First-principles data

MoTa2C2Si in No. 107 by HSE06 -> formation energy -0.19 eV/atom
Y2CaP in No. 166 by LDA -> density of states within about 0.2 eV of the Fermi level 1.137 states/eV per atom, mean Fermi velocity 2.072 10⁵ m/s
RhRu2LaB2 in No. 65 by BLYP -> volume 14.4 Å³/atom
WCr2 in No. 69 by r2SCAN -> lattice constant a 4.186 Å, lattice constant b 4.192 Å, lattice constant c 8.860 Å, density 12.30 g/cm³, mean distance to the nearest neighbour 2.536 Å, mean distance from Cr to its 8 nearest neighbours 2.550 Å
Pt4Ta3Nb in I4/mmm by PET-MAD-S 1.6 (machine-learned potential) -> shear modulus (Hill average) 115.2 GPa, Young's modulus (Hill average) 296.1 GPa, elastic constant C11 422.1 GPa, elastic constant C12 97.21 GPa, elastic constant C13 155.7 GPa, elastic constant C33 416.7 GPa
cubic CsPbCl3 in Pm-3m by PBEsol -> volume 35.4 Å³/atom [experiment: volume = 35.22 Å³/atom (diffraction)]
Zr2CO in P4mm by PBEsol (remark: without LO-TO splitting) -> highest zone-center phonon 568 cm-1
SnPb2Mg2S5 in No. 160, [0001] axis strained uniaxially by -1.2% by MACE-MPA-0 (machine-learned potential) (remark: without LO-TO splitting) -> highest zone-center phonon 291 cm-1
Sc3Te2Se in No. 164 by PBEsol -> elastic constant C33 102.1 GPa, elastic constant C44 58.60 GPa, Poisson's ratio (Hill average) 0.296, longitudinal speed of sound in a polycrystal 4.638 km/s, transverse speed of sound in a polycrystal 2.496 km/s, elastic Debye temperature 292.6 K
Al3Cu2ZnZrSc2 in No. 38 by r2SCAN -> formation energy -0.45 eV/atom
Mg2ZnSe2Te in I-4m2 by r2SCAN -> formation energy -1.09 eV/atom
FeIr3 in P4/mmm by PET-OMat-S (machine-learned potential) -> volume 13.9 Å³/atom
NaSrBa2 in No. 99 by PET-MAD-S 1.6 (machine-learned potential) -> elastic constant C44 8.55 GPa, Poisson's ratio (Hill average) 0.203, longitudinal speed of sound in a polycrystal 2.415 km/s, transverse speed of sound in a polycrystal 1.473 km/s, elastic Debye temperature 126.5 K
PbHfGe2O8 in No. 10 by PET-OMat-S (machine-learned potential) (remark: without LO-TO splitting) -> highest zone-center phonon 756 cm-1
Li12BiSb3 in Pm-3m by HSE06@PBE -> computed band gap 0.91 eV
Ge9Sn5 in No. 160 by PET-OMAD-S (machine-learned potential) (remark: metallic, and in good metals electrons carry most of the heat; the lattice part leaves out scattering by electrons, so may be too high) -> lowest optical phonon at the zone centre (negative if imaginary) 23.90 cm⁻¹, mean lattice thermal conductivity at 300 K 9.719 W/(m K), lattice thermal conductivity across the c axis at 300 K 10.85 W/(m K), lattice thermal conductivity along the c axis at 300 K 7.463 W/(m K), mean lattice thermal conductivity at 300 K with a single isotope of each element 10.27 W/(m K)
PdCaO3 in No. 148 by HSE06 -> formation energy -1.47 eV/atom
WTaSiC3 in No. 156 by TM -> density of states within about 0.2 eV of the Fermi level 0.385 states/eV per atom
ZrS in P4/nmm by HSE03 -> volume 17.7 Å³/atom [experiment: volume = 19.88 Å³/atom (diffraction)]
SnGe5N8 in F-43m, -0.8% biaxial strain in the (001) plane by HSE06 -> computed smallest direct gap 3.197 eV
orthorhombic calcium metagermanate perovskite, under uniaxial strain of +1% in the [001] direction, other dimensions fixed by PBEsol -> computed smallest direct gap 2.331 eV
V4C2PS in P-6m2 by r2SCAN -> resistivity at 300 K 35.3 μΩ cm
GaRuMg in No. 47, biaxial ε_∥ = +0.8%, (100) plane by r2SCAN -> longest distance from Ru to its first shell of neighbours 2.930 Å, strain normal to the (100) plane -0.676 %
ScYN2 in No. 59 by r2SCAN -> formation energy -2.07 eV/atom
HfVW in P4/nmm by HSE06 -> density of states within about 0.2 eV of the Fermi level 0.834 states/eV per atom
SbGaSO6 in No. 149 by r2SCAN (remark: doubtful: two programs disagree under PBEsol) -> lowest optical phonon at the zone centre (negative if imaginary) -126.1 cm⁻¹
MgCuSn in F-43m by PET-OMAD-S (machine-learned potential) -> shear modulus (Hill average) 36.53 GPa, Young's modulus (Hill average) 92.84 GPa, elastic constant C11 113.9 GPa, elastic constant C12 44.28 GPa, elastic constant C44 37.74 GPa, Poisson's ratio (Hill average) 0.271
BiSr2SbO6 in No. 148 by LDA (VWN) -> hole mass (harmonic mean over directions) 1.113 m_e
wurtzite gallium arsenide, biaxial ε_∥ = -1.5%, (11-20) plane by LDA -> lowest optical phonon at the zone centre (negative if imaginary) 50.65 cm⁻¹
GaRh2YBC in No. 42 by OFR2 (remark: doubtful: the cell and its end members may not have kept one structure) -> energy of mixing from YRh2B2C and YRh2Ga2C in the I4/mmm structure -5.371 meV/atom
ZnMg2O3 in No. 187 by r2SCAN -> formation energy -2.52 eV/atom
PbGe3 in No. 160 by optB86b-vdW -> density of states within about 0.2 eV of the Fermi level 0.159 states/eV per atom